6H-perovskite Ba3MgSb2O9 | revPBE+D3 | volume: 14.4 Å³ per atom; vs experimental value: volume 14.21 Å³/atom (diffraction)
CsOH [Cmc21] | MS2 | volume: 18.6 Å³ per atom